First-principles data

DFT (PBEsol) predicts that ordered Cd0.5Zn0.5O [P3m1] has an E_f of -1.19 eV per atom. DFT (PBE) gives beta-silicon nitride [P63/m] (relaxed from P63) a calculated smallest direct gap of 4.519 eV. In experiments on Si3N4 (Fd-3m), the band gap is 4.85 eV (powder, soft X-ray emission and absorption).